Calculated properties

NaLi$_{2}$AgI$_{4}$ (space group I-42m, #121)
functional: r2SCAN meta-GGA
volume: 36.2 Å3/atom

In$_{2}$Al$_{3}$N$_{3}$P$_{2}$ (space group R3m, #160), -1.5% uniaxial strain along [0001]
functional: DFT (PBEsol)
volume: 15.7 Å3/atom

A15 Cr$_{3}$Pt, +0.75% biaxial strain in the (111) plane
functional: PET-OMat-S (machine-learned potential)
volume: 13.5 Å3/atom
lab value: unstrained Cr3Pt (Pm-3n): volume 13.03 Å³/atom (diffraction)

In4Ga3P3As4 (space group R3m), at 3 GPa
functional: HSE06 hybrid DFT
volume: 24.0 Å3/atom

zinc-blende TiC (space group F-43m, #216)
functional: MS-B86bl
volume: 13.3 Å3/atom
lab value: TiC (Fm-3m): volume 10.13 Å³/atom (diffraction)

Cd$_{3}$ZnTe$_{2}$Se$_{2}$ (space group Cm, #8), P1 order with 50% unlike pairs
functional: DFT (PBEsol)
volume: 29.5 Å3/atom

Co5Pd3 (space group R3m), at 5 GPa
functional: DFT (PBEsol)
volume: 12.0 Å3/atom

ZrNbGa (space group I4/mmm), +2% uniaxial strain along [110]
functional: r2SCAN meta-GGA
volume: 19.1 Å3/atom

K$_{3}$CrO$_{8}$ (space group I-42m, #121)
functional: DFT (PBEsol)
volume: 14.1 Å3/atom
lab value: volume 14.14 Å³/atom (173 K, diffraction)

TiSnTaS$_{6}$ (space group P3m1, #156), -1% uniaxial strain along [11-20]
functional: r²SCAN+D3(BJ)
volume: 20.4 Å3/atom

Na$_{2}$SeS (space group P6$_{3}$mc, #186), -1.6% biaxial strain in the (10-10) plane
functional: r2SCAN meta-GGA
volume: 22.9 Å3/atom

CaBi2O6 (space group P-31m), -1% biaxial strain in the (10-10) plane
functional: HSE06 hybrid DFT
volume: 14.6 Å3/atom

Co$_{4}$Ag$_{3}$ (space group R-3m, #166), +1.5% uniaxial strain along [11-20]
functional: r2SCAN meta-GGA
volume: 13.8 Å3/atom

Zn$_{3}$HgSe$_{4}$ (space group Pmm2, #25)
functional: SevenNet-l3i5 (machine-learned potential)
volume: 25.3 Å3/atom

1T-PtS$_{2}$, +3% biaxial strain in the (10-10) plane
functional: DFT-LDA
volume: 17.3 Å3/atom
lab value: unstrained PtS2 (P-3m1): volume 18.26 Å³/atom (diffraction)

LaCrCl2F4 (space group I4/mmm)
functional: r²SCAN+rVV10
volume: 22.7 Å3/atom